{"formula": "AlC₃Ta₂Ti₂ MAX phase", "xc": "r2SCAN", "volume [Å³/atom]": 12.5}
{"formula": "Ti₂CH₂", "sg": "No. 164", "xc": "optB86b-vdW", "volume [Å³/atom]": 8.3}
{"formula": "O₆V₅", "sg": "No. 2", "xc": "r2SCAN+U", "volume [Å³/atom]": 10.3}
{"formula": "GeSiZr", "sg": "No. 63", "xc": "r2SCAN", "volume [Å³/atom]": 17.5}
{"formula": "N₄Ti₆Zn", "sg": "No. 63", "xc": "r2SCAN", "volume [Å³/atom]": 11.2}
{"formula": "CaNiAl4Ge2", "sg": "R-3m", "xc": "r2SCAN", "volume [Å³/atom]": 18.9}
{"formula": "CS₂ScY₂", "sg": "No. 194", "xc": "r2SCAN", "volume [Å³/atom]": 18.7}
{"formula": "η-N₃Ta₂", "xc": "r2SCAN", "volume [Å³/atom]": 9.9}
{"formula": "InSe₂Ta₃", "sg": "No. 123", "xc": "PBEsol", "volume [Å³/atom]": 19.5}
{"formula": "BaMn2V2O8", "sg": "R-3", "xc": "r2SCAN+U", "volume [Å³/atom]": 13.3, "observed": "BaMn2V2O8 (I41/acd): volume = 13.03 Å³/atom (diffraction)"}
{"formula": "Cd₃Ge₃Mo₂O₁₂", "sg": "No. 230", "xc": "r2SCAN+U", "volume [Å³/atom]": 12.2}
{"formula": "Li₂Nb₄O₁₁", "sg": "No. 161", "xc": "HSE06", "volume [Å³/atom]": 11.9}
{"formula": "half-Heusler NiSbSc", "xc": "HSE06", "volume [Å³/atom]": 18.6}
{"formula": "BIr", "sg": "No. 187", "xc": "PBEsol", "volume [Å³/atom]": 10.6}
{"formula": "AsCoTe", "sg": "No. 198", "xc": "r2SCAN+rVV10", "volume [Å³/atom]": 17.7}
{"formula": "Ca₄MgSr₅Te₁₀", "sg": "No. 166", "xc": "r2SCAN", "volume [Å³/atom]": 34.4}
{"formula": "Cu₃Si", "sg": "No. 194", "xc": "r2SCAN", "volume [Å³/atom]": 11.6}
{"formula": "tetragonal perovskite TiSnO3", "sg": "P4mm", "xc": "r2SCAN", "volume [Å³/atom]": 13.3}
{"formula": "PPb", "sg": "No. 107", "xc": "r2SCAN", "volume [Å³/atom]": 25.2}
{"formula": "Cu₆HfITaTe₇", "sg": "No. 160", "xc": "r2SCAN+rVV10", "volume [Å³/atom]": 25.7}
{"formula": "AsO₃Sc", "sg": "No. 148", "xc": "r2SCAN", "volume [Å³/atom]": 15.3}
{"formula": "Ga₇P₈Sc", "sg": "No. 216", "xc": "r2SCANh", "volume [Å³/atom]": 20.9}
{"formula": "Li₂SiSnTe₄", "sg": "No. 121", "xc": "r2SCAN", "volume [Å³/atom]": 29.2}
{"formula": "CuNi4O5", "sg": "P-1", "xc": "r2SCAN+U", "volume [Å³/atom]": 9.2}
{"formula": "C₈Cl₄Mo₂NO₂", "sg": "No. 65", "xc": "r2SCAN+rVV10", "volume [Å³/atom]": 14.1}
{"formula": "AlBMgO₄", "sg": "No. 74", "xc": "r2SCAN", "volume [Å³/atom]": 7.9, "observed": "AlBMgO4 (Pnma): volume = 8.66 Å³/atom (diffraction)"}
{"formula": "La₂N₃NbO₃Ti", "sg": "No. 146", "xc": "r2SCAN", "volume [Å³/atom]": 12.9}
{"formula": "KNaCaHgBiP", "sg": "Pmc21", "xc": "r2SCAN+rVV10", "volume [Å³/atom]": 27.1}
{"formula": "ordered Mg₀.₅Zn₀.₅Te", "sg": "No. 115", "xc": "r2SCAN+rVV10", "volume [Å³/atom]": 30.7}
{"formula": "LiZnSiB6", "sg": "Cmce", "xc": "r2SCAN", "volume [Å³/atom]": 11.2}
{"formula": "Bi₂O₇TiZr", "sg": "No. 76", "xc": "r2SCANh", "volume [Å³/atom]": 13.9}
{"formula": "CaAlSi", "sg": "Pnma", "xc": "r2SCAN", "volume [Å³/atom]": 20.8}